First-principles data

Zn2GaAl3O8 in Cm, +0.75% biaxial strain in the (001) plane
functional: PBEsol+D3(BJ)
remark: doubtful
hole mass (harmonic mean over directions): 1.506 m_e

wurtzite BP, +0.5% biaxial strain in the (0001) plane
functional: GFN1-xTB (tight binding)
volume: 12.1 Å³/atom
lab value: unstrained BP (F-43m): volume 11.68 Å³/atom (diffraction)